DFT results

1. WMoO6 (Imma), at 6 GPa: HSE06@PBE calculated band gap 1.8 eV
2. La-123 (Ba₂LaCu₃O₇), ε = -3% along [001], all other strain components zero: DFT (PBE) mean distance to the nearest neighbour 2.121 Å, shortest distance from Cu to its first shell of neighbours 1.856 Å, longest distance from Cu to its first shell of neighbours 2.122 Å
3. CrN (I4/mmm, no. 139): DFT-LDA calculated band gap 0.0 eV
4. rutile WO₂: DFT (PBE) energy of formation -1.9 eV/atom; vs experiment: WO2 (P21/c): formation enthalpy = -589.6 kJ/mol (298 K, Kubaschewski thermochemical tables)
5. Li₂MnCl₄ (Cmmm, no. 65), lattice parameters set to Li₂CoCl₄ values: DFT (PBE) largest spin moment on one atom 4.747 μB
6. antifluorite Mg2Ge (Fm-3m): r2SCAN meta-GGA volume 21 Å³/atom
7. HfZr2TiO8 (P2), P2 order with 75% unlike pairs: DFT (PBEsol) volume 13 Å³/atom
8. AgAlSSe (Cc, no. 9), (010) plane strained biaxially by +0.75%: DFT (PBE) longest distance from Ag to its first shell of neighbours 2.697 Å, strain normal to the (010) plane -0.683 %
9. NaTaO₃ (R3̄, no. 148): PET-MAD-S 1.6+D3(BJ) (machine-learned potential) volume 13 Å³/atom; vs experiment: NaTaO3 (Pnma): volume = 11.74 Å³/atom (diffraction)
10. Nb₃VCN₃ (Pmm2, no. 25): PET-OMat-S (machine-learned potential) volume 11 Å³/atom
11. hexagonal La₂O₃ (P3̄m1, no. 164), ε = +3% along [112̄0], all other strain components zero: GW (G0W0@PBE) calculated smallest direct gap 5.279 eV; vs experiment: La2O3 (C-form, Ia-3): optical gap = 5.6 eV (film, onset of strong absorption, UV absorption edge)
12. ZrPd4Te5Se5 (P3m1): r2SCAN+rVV10 volume 23 Å³/atom
13. CoNi (P6₃/mmc, no. 194): r2SCAN meta-GGA density 9.232 g/cm³, mean distance to the nearest neighbour 2.453 Å, lattice constant a 2.453 Å, lattice constant c 8.120 Å, mean distance from the Ni site to its 12 nearest neighbours 2.464 Å
14. InAl₂BP₄ (P3m1, no. 156), uniaxially strained by -0.75% along [0001]: HSE06@PBE calculated smallest direct gap 0.919 eV
15. HfRuSi (F4̄3m, no. 216): SevenNet-l3i5 (machine-learned potential) volume 18 Å³/atom
16. Ag₂HgSiTe₄ (I4̄2m, no. 121): DFT-LDA energy of formation 0.0 eV/atom
17. W₂Mo₂SSe₇ (P3m1, no. 156): PBE0@PBE calculated smallest direct gap 2.542 eV
18. HfZrTi₂O₈ (P422, no. 89), ε = -4.5% along [110], all other strain components zero: r2SCAN meta-GGA (remark: doubtful) hole mass (harmonic mean over directions) 1.929 m_e
19. Mg₇ZnO₈ (P2/m, no. 10), under 1.5 GPa pressure: PBE+D3(BJ) hole mass (harmonic mean over directions) 2.422 m_e
20. CaZnAsI (P3m1): HSE06 hybrid DFT calculated smallest direct gap 0.527 eV
21. TiNbC₂ (P4/mmm, no. 123): revPBE volume 11 Å³/atom
22. HfN (P6₃/mmc, no. 194), initial symmetry P63/mmc: DFT (PBEsol) (remark: doubtful) mean Fermi velocity 5.122 10⁵ m/s
23. Li₂AuSb (F4̄3m, no. 216): DFT (PBEsol) volume 17 Å³/atom; vs experiment: volume = 16.71 Å³/atom (diffraction)
24. HfTa₄C₂N₃ (R3m, no. 160), under 8 GPa pressure: CHGNet 0.3.0 (machine-learned potential) volume 11 Å³/atom
25. NaCu2VF7 (C2/m): PBE+U net moment 0.0 μB/atom
26. CdHF (F4̄3m, no. 216): PET-MAD-S 1.6 (machine-learned potential) energy of formation -0.9 eV/atom
27. WMo₂ (Fmmm, no. 69), uniaxially strained by -1% along [010]: DFT (PBE) density of states within about 0.2 eV of the Fermi level 0.585 states/eV per atom, energy relative to the unstrained cell 1.541 meV/atom, uniaxial stress, positive in tension -3.125 GPa
28. Ge₂SbInTe₅ (P3m1, no. 156): HSE06 hybrid DFT calculated band gap 0.4 eV
29. LuScO₃ (R3m, no. 160), uniaxially strained by +3% along [0001]: DFT (PBEsol) calculated band gap 3.0 eV
30. NaSb (P2₁/c, no. 14), (100) plane strained biaxially by -1.6%: r2SCAN meta-GGA calculated band gap 0.7 eV; vs experiment: unstrained NaSb (P21/c): band gap = 0.82 eV
31. PtNi₅ (Cmmm, no. 65), uniaxially strained by +2% along [001]: MACE-MPA-0 (machine-learned potential) energy relative to the unstrained cell 2.385 meV/atom, uniaxial stress, positive in tension 3.330 GPa
32. cubic GaN: PW91 static permittivity 11; vs experiment: static permittivity = 9.3 (zincblende)